DFT results

cubic F4Si [#217]; HSE06+D3 (remark: doubtful: two programs disagree under rVV10); volume 16.0 Å³/atom; vs experimental value: volume 15.83 Å³/atom (diffraction)
orthorhombic B4HfTi [#47]; WC; volume 9.2 Å³/atom
triclinic Ga4S5Se3 [#1], (001)-plane biaxial strain: +2.4%; PET-OMat-S (machine-learned potential); volume 26.1 Å³/atom
rhombohedral RhRu2 [#155]; optB88-vdW; volume 13.8 Å³/atom
trigonal BaO6RhSb [#149]; HSE06 hybrid DFT; volume 15.3 Å³/atom
SnGe3 [R3m]; PET-OMAD-S (machine-learned potential); volume 25.7 Å³/atom
tetragonal AgIn2PSe2 [#119], (001)-plane biaxial strain: +1%; r2SCAN meta-GGA; volume 27.5 Å³/atom
orthorhombic Ir5Ta3 [#38]; PET-MAD-S 1.6 (machine-learned potential); volume 15.4 Å³/atom
cubic IrRhTi2 [#225]; DFT (PBEsol); volume 14.6 Å³/atom
rhombohedral C2N2TaZr3 [#166]; r2SCAN meta-GGA; volume 12.0 Å³/atom
monoclinic C2NbTa2V [#6]; r2SCAN+SOC; volume 13.2 Å³/atom
trigonal Br6CsHgY [#149], under 1 GPa; DFT-LDA; volume 34.0 Å³/atom
orthorhombic S2Sc2Se [#71], +1% axial strain in the [001] direction; r2SCAN meta-GGA; volume 23.0 Å³/atom
orthorhombic BaGe3SnSr3 [#25]; HISS; volume 31.5 Å³/atom
rhombohedral Mg2S5Sn3 [#166]; PET-OMat-S (machine-learned potential); volume 22.1 Å³/atom
Ta5WCN5 [P3m1]; SevenNet-0 (machine-learned potential); volume 10.9 Å³/atom
orthorhombic Cu2S2SiTe [#44], under 16 GPa; DFT-LDA; volume 16.7 Å³/atom
tetragonal BaFLaS2 [#129]; revPBE0; volume 26.7 Å³/atom
rhombohedral Ag2Cl6NaSc [#148]; r2SCAN+D3(BJ)-ATM; volume 23.5 Å³/atom
tetragonal Cd4SeTe3 [#115]; Stillinger-Weber (force field); volume 32.3 Å³/atom
La2AlInO6 [R-3]; CAM-B3LYP; volume 12.5 Å³/atom
orthorhombic Hf2NZr [#65]; rMS-RPBEl; volume 17.6 Å³/atom
MgZn3O4 [P-4m2]; r2SCAN meta-GGA; volume 11.8 Å³/atom
monoclinic AlAs2In3P2 [#5]; DFT-LDA; volume 24.8 Å³/atom